Computed values

formula; symmetry; case; method; remark; result; measured
orthorhombic TaOsFeZn; #44; -; DFT-r2SCAN; -; magnetic moment 0.2 μB/atom; -
tetragonal Zr2AgAl; #139; -; DFT-r2SCAN; -; "phonon-limited basal-plane resistivity at 300 K 24.33 micro-ohm cm; ρ_ph(300 K) along c 42.12 micro-ohm cm; electron-phonon mass enhancement parameter λ 0.502; 300 K electron mean free path 4.392 nm"; -
trigonal InGa2P3; #156; +1.6% isotropic strain within the (0001) plane; PET-MAD-S 1.6+D3(BJ) (machine-learned potential); -; "strain-induced change in total energy 5.563 meV per atom; mean biaxial stress (tension positive) 2.507 GPa"; -
Cu3Co4Ge2; P-3m1; -; MS0; -; "D(E) averaged from about 0.2 eV below to about 0.2 eV above E_F 0.629 states/eV per atom; spin polarisation of the electronic states near the Fermi level -33.62 %; highest spin magnetic moment among all atomic sites 1.536 μ_B"; -
Al5N2As3; I-4m2; -; r2SCAN+D3(BJ)-ATM; -; reciprocal of the direction-averaged inverse hole effective mass 0.422 m_e; -
stannite Cu2ZnGeSe4; #121; +2% isotropic strain within the (001) plane; DFT-PBEsol; -; calculated electronic band gap 0.0 eV; unstrained Cu2ZnGeSe4 (phase not stated): band gap 1.6 eV (direct)
monoclinic Y4In3GaSe2; #6; +1.6% [010] uniaxial strain; DFT-r2SCAN; -; "distance from In to its farthest first-shell neighbor 2.731 Å; mean strain normal to the load axis -0.531 %"; -
FeSi; Pm-3m; -; TPSS; -; calculated electronic band gap 0.0 eV; "FeSi (cubic): band gap 0.06 eV (approximate, at or below 100 K; gap disappears on warming)"
tetragonal MgLaRu2Ge2; #99; -; rMS-RPBEl; -; mean atomic volume 20 Å³ per atom; -
GaTe; Cm; -; PET-OMAD-S+D3(BJ) (machine-learned potential); -; mean atomic volume 28 Å³ per atom; GaTe (C2/m): volume 29.94 Å³/atom (diffraction)
monoclinic SrPbBr4; #10; -; rVV10; -; mean atomic volume 36 Å³ per atom; -
tetragonal Hf4RhAu; #123; -; HSEsol; -; calculated electronic band gap 0.0 eV; -
orthorhombic PbGeSi4; #44; -; DFT-r2SCAN; doubtful: the gap is so narrow that the bands may be inverted; CBM effective mass 0.27 m_e; -
Ag2ZnHfTe4; I-42m; -; DFT-PBEsol; -; lowest Γ-point phonon frequency excluding acoustic modes (imaginary reported as negative) 27.47 cm⁻¹; -
orthorhombic BeZn3S2Se2; #38; -; MGGAC; -; reciprocal of the direction-averaged inverse hole effective mass 0.460 m_e; -
monoclinic K2SiGeH6; #6; -; DFT-r2SCAN; -; CBM effective mass 0.66 m_e; -
rhombohedral TiV2MoO6; #146; -; LDA+U; doubtful; CBM effective mass 5.18 m_e; -
HgZn3TeS3; Cm; -; DFT-HSE06; -; formation energy -0.7 eV per atom; -
L12 ZnPt3; -; constrained to the MnPt3 lattice; DFT-r2SCAN; -; "mean nearest-neighbour distance 2.764 Å; average Zn-site bond length (12 nearest neighbors) 2.764 Å"; -
orthorhombic Ti2WAl5; #25; -; DFT-PBEsol; -; formation energy -0.3 eV per atom; -
trigonal SrMg2P2O8; #147; -; DFT-PBEsol; without LO-TO splitting; highest Γ-point phonon frequency 1168 cm⁻¹; -
Ta4AlSi; I422; -; DFT (LDA); -; mean atomic volume 16 Å³ per atom; -
trigonal KInRuH6; #149; -; DFT (LDA); -; calculated electronic band gap 2.0 eV; -
monoclinic CdSnGeZnO4; #6; -; DFT-PBEsol; -; "reciprocal of the direction-averaged inverse hole effective mass 0.561 m_e; Voigt–Reuss–Hill shear modulus 32.24 GPa; E_VRH 82.15 GPa; highest Gamma-point phonon wavenumber of the calculated cell 590.5 cm⁻¹; Poisson's ratio from the Hill-averaged bulk and shear moduli 0.274; longitudinal sound velocity v_l (polycrystalline) 4.028 km/s"; -